Computed values

* Ti2V2C3 (C2/m): r2SCAN density 5.14 g/cm³, energy above competing phases -6 meV/atom, cohesive energy 6.75 eV/atom, states at Fermi level 0.38 per eV per atom
* In2AlN3 (P63mc): r2SCAN bulk modulus 158 GPa
* (010)-oriented Hf2OZr surface (#9): r2SCAN surface energy 2.00 J/m²
* OTa (#221): PBEsol formation energy -2.07 eV per atom
* HgLi2O4Si (#121): TASK calculated excess of the least direct gap over the band gap in TASK 0.96 eV
* Al2Cu2S3Te (#5): r2SCAN lattice thermal conductivity along a at 300 K by the Boltzmann equation in r2SCAN 6.33 W/(m K), lattice thermal conductivity along b at 300 K by the Boltzmann equation in r2SCAN 5.03 W/(m K), lattice thermal conductivity along c at 300 K by the Boltzmann equation in r2SCAN 5.94 W/(m K), free path beyond which half of the heat is carried at 300 K by the Boltzmann equation in r2SCAN 165.3 nm, mean lattice thermal conductivity with one isotope of each element at 300 K by the Boltzmann equation in r2SCAN 5.80 W/(m K), share of the heat-carrying phonons' scattering that is by four-phonon collisions in r2SCAN at 300 K 12.7 %
* Ca2ClN (#166), temperature: 300, grain: 20, mass of: Cl, mass: 111.2: Boltzmann equation in r2SCAN, with Cl's mass set to 111.2 mean lattice thermal conductivity at 300 K by the Boltzmann equation in r2SCAN, with one element's mass changed 5.27 W/(m K), lattice thermal conductivity in its best direction at 300 K by the Boltzmann equation in r2SCAN, with one element's mass changed 6.08 W/(m K), lattice thermal conductivity in its worst direction at 300 K by the Boltzmann equation in r2SCAN, with one element's mass changed 3.65 W/(m K), ratio of the best direction's lattice thermal conductivity to the worst's at 300 K by the Boltzmann equation in r2SCAN, with one element's mass changed 1.67, mean lattice thermal conductivity with one isotope of each element at 300 K by the Boltzmann equation in r2SCAN, with one element's mass changed 5.37 W/(m K), mean width of the phonons, as a share of their frequency, at 300 K by the Boltzmann equation in r2SCAN, with one element's mass changed 2.40 %
* BCo4Nd (#191): r2SCAN shear modulus 72 GPa, Young's modulus 187 GPa
* Al4MgSc5 (#123): r2SCAN, from the Fermi surface mean plasma frequency 3.02 eV
* BiLi2Ni3O8 (#212): r2SCAN+U shear modulus 37 GPa, Young's modulus 101 GPa
* SbSe2 (#164): r2SCAN+rVV10 volume 26.5 Å³ per atom
* GeO8Ti3 (#71): a calculation of effective masses (r2SCAN on HSE06's structure, without spin-orbit coupling) density-of-states mass of the electrons 1.39 mₑ, density-of-states mass of the holes 1.94 mₑ, mean hole mass 1.87 mₑ, electrons' least distance to the next band, among the states near their edge 0.46 eV, electron mass in the lightest direction 0.72 mₑ, electron mass in the heaviest direction 5.47 mₑ
* AlAu2Ca (#62): r2SCAN root-mean-square Fermi velocity 6.32 10⁵ m/s, plasma frequency along a 2.91 eV, plasma frequency along b 4.87 eV, plasma frequency along c 3.60 eV
* Ag2Se (Pnma): r2SCAN+rVV10 density 8.16 g/cm³, energy above competing phases 12 meV/atom, cohesive energy 3.11 eV/atom [experimental value: Ag2Se (P212121): cohesive energy 2.91 eV per atom (heats of formation); Ag2Se (orthorhombic, P212121): density 8.237 g/cm³ (293 K, X-ray diffraction)]
* MnO6PdTe (#163): PBEsol+DMFT at 600 K with no U on the anions, paramagnetic, at long wavelengths long-wave refractive index by DMFT 2.70
* F6SnZn (#148): r2SCAN+U density 4.66 g/cm³, energy above competing phases -78 meV/atom
* (001)-oriented CuMg2Zr surface (#139): r2SCAN surface energy 1.20 J/m²
* AlErFe2 (#51): r2SCAN shear modulus 57 GPa, Young's modulus 142 GPa
* C3CdHf4 (#194): r2SCAN density 11.90 g/cm³, energy above competing phases 0 meV/atom, cohesive energy 7.05 eV/atom, states at Fermi level 0.20 per eV per atom
* Al5BO9 (#36): B3LYP volume 11.1 Å³ per atom [experimental value: volume 10.91 Å³/atom (diffraction)]
* O4VW (#12): Boltzmann equation in r2SCAN+U (remark: without scattering by spins) ratio of the best direction's lattice thermal conductivity to the worst's at 300 K by the Boltzmann equation in r2SCAN+U 1.55, lattice thermal conductivity in its worst direction at 300 K by the Boltzmann equation in r2SCAN+U 6.61 W/(m K), mean lattice thermal conductivity in r2SCAN+U at 300 K 8.10 W/(m K)
* S2Sb (#12): r2SCAN+rVV10 free path beyond which half of the heat is carried at 300 K by the Boltzmann equation in r2SCAN 10.0 nm, mean lattice thermal conductivity with one isotope of each element at 300 K by the Boltzmann equation in r2SCAN 1.78 W/(m K), share of the heat-carrying phonons' scattering that is by four-phonon collisions at 300 K by the Boltzmann equation in r2SCAN 23.3 %, lattice thermal conductivity in its best direction at 300 K by the Boltzmann equation in r2SCAN 3.44 W/(m K)
* Ga2Mg3P4 (#15): r2SCAN+rVV10 volume 19.9 Å³ per atom
* C2ScW (#141): r2SCAN formation energy -0.44 eV per atom